Computed values

AgAl3As2Se2 (P-4m2, no. 115), (001) slab / the study of adsorption in HSE06 (starting from r²SCAN's structures) / adsorption energy of H by HSE06: 1.57 eV
Zr2Ni2GaSb (I-42d) / r²SCAN / formation energy: -0.8 eV/atom
Na2Mn2S3 (C2/c, no. 15) / r²SCAN+rVV10 / largest atomic moment: 4.05 μB / magnetisation: 0.00 T / lead of parallel spins over the best other order: -224 meV per magnetic atom
CoCd15Sn16As24P8 (P1, no. 1) / r²SCAN+rVV10 / formation energy: -0.2 eV/atom
1T-HfSe2 (P-3m1, no. 164) / an optimally tuned hybrid (PBE-based) / tuned share of exact exchange at short range: 30.5 % / spread of the Wannier function that it's tuned on: 2.66 Å²
scheelite-type KTcO4 / r²SCAN+rVV10 / volume: 16 Å³/atom [experimental value: volume = 16.99 Å³/atom (diffraction)]
Cs3TaO4 (Pnma) / r²SCAN / formation energy: -2.4 eV/atom
CaGdPt4 (F-43m), (111) surface / r²SCAN / surface energy: 1.5 J/m2
Ti3Cu2 (I4/mmm, no. 139) / r²SCAN / volume: 15 Å³/atom
Ba3IrO5 (P4/mmm) / r²SCAN (remark: the magnetic order is undecided) / largest atomic moment: 0.39 μB / magnetisation: 0.07 T / size of the spin polarisation at Fermi level: 36 % / lead of parallel spins over the best other order: 3 meV per magnetic atom
ordered Mg0.25Zn0.75O (Cm, no. 8), gap: HSE06, wavelength: 589, thickness: 500 / an independent-particle absorption spectrum (r²SCAN, shifted to HSE06's gap) / calculated height of the onset of absorption above the band gap: 0.03 eV / refractive index at 589 nm: 1.90 / birefringence at 589 nm: 0.011
Sr3BiBr3 (Pm-3m, no. 221) / r²SCAN+rVV10 / bulk modulus: 29 GPa
ordered Hg0.25Cd0.75S (I-42m, no. 121) / DD-r²SCANH with spin-orbit coupling / calculated band gap: 2.0 eV
ordered Cd0.8Zn0.2S (Cmc21, no. 36) / derived from a search for surface states (r²SCAN) / share of the crystal's semilocal gap that the face keeps: 100 %
ordered Hf0.5Zr1.5N (R-3m, no. 166) / r²SCAN+rVV10 / volume: 16 Å³/atom
Mg2Cd2TeSe3 (C2), interstitial S / r²SCAN+rVV10 / binding energy of one added S atom: -0.80 eV / volume that one added S atom takes up: 16.4 Å³ / change of the cell's net moment with one S atom added: 0.00 μB